DFT results

Crystal; Space group; System; Method; Remark; Result; lab value
Mn2AlB2 MAB phase; Cmmm; -; GGA-PBEsol; -; "cell parameter a 2.878 angstrom; b-axis lattice constant 11.03 angstrom; unit-cell edge length c 2.807 angstrom; ρ_calc 5.911 g/cm^3; average nearest-neighbour interatomic distance 1.997 angstrom; average distance d_avg from Mn to the 6 nearest atoms 2.134 angstrom"; a = 2.923, b = 11.07, c = 2.899 Å (powder X-ray diffraction, on the paper's own axes)
strontium copper oxide (SrCu7O12); Im-3, No. 204; N replacing O (N_O), site fraction 1/24; r²SCAN; -; "cell parameter a 7.259 angstrom; doped-site bond distance d_avg, averaged over the 3 nearest neighbours 1.918 angstrom; volume change per atom 0.230 %"; -
ordered Sn0.4375Ge0.3125Si0.25; P1, No. 1; -; GGA-PBEsol; -; "cell parameter a 4.250 angstrom; b-axis lattice constant 7.302 angstrom; unit-cell edge length c 14.06 angstrom"; -
tungsten tin sulfide (WSnS4); -; Al replacing Sn (Al_Sn) in a sheet, site fraction 1/6; r²SCAN; doubtful: the cells may differ in a second way, such as a distortion that only some of them made, so their differences needn't come from the stated change; "cell parameter a 3.332 angstrom; b-axis lattice constant 6.321 angstrom; distance between the outermost atomic planes 3.666 angstrom; ΔA_atom/A_atom -0.531 %"; -
hafnium silicide (Hf2Si); I4/mcm, No. 140; Pt replacing Hf (Pt_Hf), site fraction 1/16; r²SCAN; -; "cell parameter a 6.487 angstrom; unit-cell edge length c 5.192 angstrom; doped-site bond distance d_avg, averaged over the 15 nearest neighbours 3.142 angstrom; volume change per atom -1.744 %"; -
magnesium rhodium cobalt silicide (MgRhCoSi); F-43m, No. 216; -; r²SCAN; -; "cell parameter a 5.812 angstrom; ρ_calc 7.248 g/cm^3; average nearest-neighbour interatomic distance 2.517 angstrom; shortest interatomic distance d_min 2.517 angstrom"; -
KNa4I5; Immm; -; r²SCAN; -; "cell parameter a 4.631 angstrom; b-axis lattice constant 6.655 angstrom; unit-cell edge length c 23.34 angstrom"; -
potassium manganese chloride (KMnCl3); P-1, No. 2; -; r²SCAN; -; "cell parameter a 5.919 angstrom; b-axis lattice constant 7.550 angstrom; unit-cell edge length c 8.140 angstrom"; -
lithium mercury phosphide (Li4HgP2); R-3m, No. 166; Mn replacing Li (Mn_Li) (6-fold site), site fraction 1/16; r²SCAN; -; "cell parameter a 4.305 angstrom; unit-cell edge length c 24.46 angstrom; doped-site bond distance d_avg, averaged over the 6 nearest neighbours 2.623 angstrom; volume change per atom -1.221 %"; -
Hf-Ir-Al compound Hf2IrAl3; P63/mmc, No. 194; Pt replacing Ir (Pt_Ir), site fraction 1/6; r²SCAN; -; "cell parameter a 5.227 angstrom; unit-cell edge length c 8.401 angstrom; doped-site bond distance d_avg, averaged over the 6 nearest neighbours 2.605 angstrom; volume change per atom 0.165 %"; -
Cd2SSe; P-1; As substituting for Se (site 2 of 2), 1 in 9; GGA-PBEsol; -; "cell parameter a 3.866 angstrom; b-axis lattice constant 7.849 angstrom; unit-cell edge length c 8.716 angstrom; doped-site bond distance d_avg, averaged over the 6 nearest neighbours 2.767 angstrom; volume change per atom -0.077 %"; -
V8Al4CN3; P-3m1, No. 164; Fe replacing Al (Fe_Al) (site 2 of 2), 8.33% Fe-doped; r²SCAN; doubtful; "cell parameter a 2.852 angstrom; unit-cell edge length c 26.27 angstrom; doped-site bond distance d_avg, averaged over the 12 nearest neighbours 2.776 angstrom; volume change per atom 0.000 %"; -